Calculated properties

According to CHGNet 0.3.0 (machine-learned potential), BaMnWO₆ (P312, trigonal) (-2% axial strain in the [112̄0] direction) has a volume of 15 Å³/atom. According to PBEsol, SrBi₂O₆ (P3̄1m, trigonal) has a volume of 16 Å³/atom. In the lab, it shows a volume of 15.77 Å³/atom (diffraction).